First-principles data

Calculations on Hf$_2$SnS$_6$ (#164) with r²SCAN+rVV10 yield a cell volume per atom of 22.6 Å3/atom.
Calculations on AuInS$_2$ (#166) (-1% uniaxial strain along [0001]) with GGA-PBEsol yield a cell volume per atom of 23.4 Å3/atom.
With rev-vdW-DF2, we obtain for PdTeSe (#156) a cell volume per atom of 22.9 Å3/atom.
With rev-vdW-DF2, we obtain for LiTl$_4$Br$_3$I$_2$ (#12) a cell volume per atom of 36.6 Å3/atom.
With r²SCAN, we obtain for Cs$_2$K$_2$BeAs$_2$ (#166) a cell volume per atom of 39.2 Å3/atom.
Calculations on InSnSb (#156) with rev-vdW-DF2 yield a cell volume per atom of 29.9 Å3/atom.
With MACE-MPA-0 (machine-learned potential), we obtain for BeZn$_4$Se$_5$ (#82) a cell volume per atom of 22.4 Å3/atom.
With GGA-PBEsol, we obtain for SrAg$_2$S$_2$ (#141) a cell volume per atom of 22.9 Å3/atom.
With Stillinger-Weber (force field), we obtain for Cd2Zn2SeTe3 (R3m) a cell volume per atom of 29.4 Å3/atom.
Calculations on RbKTl$_2$Br$_4$ (#10) with mBEEF yield a cell volume per atom of 39.6 Å3/atom.
Calculations on In$_2$Ga$_2$N$_3$Sb (#160) with HSE12 yield a cell volume per atom of 17.0 Å3/atom.
Calculations on Y$_3$Sb$_2$Se (#12) with HSE12s yield a cell volume per atom of 27.7 Å3/atom.
Calculations on In$_3$GaAlN$_5$ (#8) with PBE0 yield a cell volume per atom of 13.4 Å3/atom.
With PET-OMat-S (machine-learned potential), we obtain for CSi$_3$ (#63) a cell volume per atom of 15.0 Å3/atom.
With GGA-PBEsol, we obtain for CaAg$_2$GeS$_4$ (#23) (+1.5% uniaxial strain along [100]) a cell volume per atom of 20.9 Å3/atom.
Calculations on Au4Cu (I4/mmm) with optB88-vdW yield a cell volume per atom of 16.7 Å3/atom.
With WC, we obtain for LiO (#136) a cell volume per atom of 9.7 Å3/atom. Measurements on LiO (P63/mmc) find a volume of 8.47 Å³/atom (diffraction).
Calculations on ramsdellite TiO2 (Pnma) (at 20 GPa) with HSE06 yield a cell volume per atom of 8.6 Å3/atom. Measurements on TiO2 (Pnma) at ambient pressure find a volume of 11.43 Å³/atom (diffraction).
With GFN1-xTB (tight binding), we obtain for GeSi$_5$ (#119) (-0.8% uniaxial strain along [001]) a cell volume per atom of 22.3 Å3/atom.
With PET-OMAD-S (machine-learned potential), we obtain for Ga$_3$AlSb$_4$ (#38) (+1.2% uniaxial strain along [001]) a cell volume per atom of 28.8 Å3/atom.
Calculations on wurtzite CdS (#186) (+1% uniaxial strain along [11-20]) with Stillinger-Weber (force field) yield a cell volume per atom of 25.0 Å3/atom. In the lab, unstrained CdS (P63mc) shows a volume of 25.12 Å³/atom (diffraction).
Calculations on wurtzite ZnS (#186) (+1.5% uniaxial strain along [1-100]) with PET-OMat-S (machine-learned potential) yield a cell volume per atom of 20.4 Å3/atom. Experimentally, unstrained ZnS (P63mc) has a volume of 19.81 Å³/atom (diffraction).
With r²SCAN+SOC, we obtain for AuCdAlS$_3$ (#8) a cell volume per atom of 22.4 Å3/atom.
With HSE06, we obtain for MgFe$_2$O$_3$ (#12) (remark: not the ground state; doubtful) a cell volume per atom of 9.8 Å3/atom.